When CuMg2PAs in P3m1 is calculated with GGA-PBE, the cell volume per atom is 19 Å³ per atom.
In the lab, NbP (I41md) shows a highest zone-centre phonon of 391 cm⁻¹ (single crystal, Raman at room temperature). When NbP in P-6m2 is calculated with GGA-PBEsol (remark: without LO-TO splitting), the highest optical phonon frequency at Γ is 370 cm-1.
When Bi-II is calculated with WC, the DOS within ~0.4 eV of E_F is 0.573 states/eV per atom.
We ran AM05 on HfTiO4 in Pmc21 (-1.5% biaxial strain in the (100) plane) and found that its hole effective mass (harmonic mean over directions) is 3.972 m₀.